Simulation summary

Ti3GeC2 [P63/mmc] by r2SCAN, from the optical spectrum → plasma energy of the free electrons 4.21 eV
Ga₃Co₁₃ [Amm2, orthorhombic] by r2SCAN, from the optical spectrum → plasma energy of the free electrons 4.38 eV
In₂Pd₅ [Ibam, orthorhombic] by r2SCAN, from the optical spectrum → plasma energy of the free electrons 5.37 eV
Al₄NiEr [Cmcm, orthorhombic] by r2SCAN, from the optical spectrum → plasma energy of the free electrons 4.41 eV
PdTe2 [P-3m1] by r2SCAN, from the optical spectrum → plasma energy of the free electrons 5.64 eV; vs expt.: plasma energy 4.5 eV (in the basal plane, 10 K, infrared reflectivity)
Pd₅Se₄ [P2₁/c, monoclinic] by r2SCAN, from the optical spectrum → plasma energy of the free electrons 2.77 eV
Sn₃Cu₂La₃ [Cmcm, orthorhombic] by r2SCAN, from the optical spectrum → plasma energy of the free electrons 1.87 eV
Zn₂Ni₅Si [I4/mmm, tetragonal] by r2SCAN, from the optical spectrum → plasma energy of the free electrons 4.78 eV
Zr₆N₅ [C2/m, monoclinic] by r2SCAN, from the optical spectrum → plasma energy of the free electrons 3.81 eV
In3Te2Se2 [R-3m] by r2SCAN+rVV10, from the optical spectrum → plasma energy of the free electrons 3.27 eV
mu-Fe₇Ta₆ by r2SCAN+rVV10, from the optical spectrum → plasma energy of the free electrons 2.23 eV
Pd3Ag5 [R-3m] by r2SCAN, from the optical spectrum → plasma energy of the free electrons 6.52 eV
Sc₄GeTe₃ [P2/c, monoclinic] by r2SCAN, from the optical spectrum → plasma energy of the free electrons 2.92 eV
Al₁₆Pd₃Y₄ [P4/mmm, tetragonal], wavelength: 633, thickness: 10 by PBEsol, from the optical spectrum → plasma energy of the free electrons 3.07 eV
HfMoAl [Cmcm] by r2SCAN, from the optical spectrum → plasma energy of the free electrons 3.32 eV
Ga₃Ge [Fm3̄m, cubic] by r2SCAN, from the optical spectrum → plasma energy of the free electrons 12.23 eV
Ag₃Sc₂ [I4/mmm, tetragonal], wavelength: 633, thickness: 10 by r2SCAN, from the optical spectrum → plasma energy of the free electrons 4.22 eV
TcTa₈ [I4/mmm, tetragonal] by r2SCAN+rVV10, from the optical spectrum → plasma energy of the free electrons 6.23 eV
Sc6Ga2N [Fm-3m] by r2SCAN, from the optical spectrum → plasma energy of the free electrons 2.61 eV
Nb₄GaS₈ [F4̄3m, cubic] by r2SCAN, from the optical spectrum → plasma energy of the free electrons 1.39 eV
Al₆Fe₅ [Immm, orthorhombic] by r2SCAN, from the optical spectrum → plasma energy of the free electrons 2.23 eV
PtSbTe [P2₁3, cubic] by r2SCAN, from the optical spectrum → plasma energy of the free electrons 3.97 eV
Ru5Rh4 [R-3m] by r2SCAN+rVV10, from the optical spectrum → plasma energy of the free electrons 7.45 eV
Ni3InSnSe2 [R-3m] by r2SCAN+rVV10, from the optical spectrum → plasma energy of the free electrons 3.77 eV
Sc₆SbSe₅ [C2/m, monoclinic] by r2SCAN, from the optical spectrum → plasma energy of the free electrons 4.04 eV
TiTa6Mo5 [P4/mmm] by r2SCAN+rVV10, from the optical spectrum → plasma energy of the free electrons 6.55 eV
SnTl₃Ba₂ [P3m1, trigonal] by r2SCAN, from the optical spectrum → plasma energy of the free electrons 2.60 eV
Al₂NiMn [P4/mmm, tetragonal], wavelength: 633, thickness: 10 by r2SCAN, from the optical spectrum → plasma energy of the free electrons 5.53 eV
CuZrGeAs [P4/nmm, tetragonal] by r2SCAN, from the optical spectrum → plasma energy of the free electrons 3.07 eV
Al₂Hf₅C₃ [R3̄m, rhombohedral] by r2SCAN, from the optical spectrum → plasma energy of the free electrons 3.88 eV
Bi₃In₃Tb₁₀ [P6̄2m, hexagonal] by r2SCAN, from the optical spectrum → plasma energy of the free electrons 1.54 eV
VTa₃O₈ [Cm, monoclinic] by r2SCAN, from the optical spectrum → plasma energy of the free electrons 2.02 eV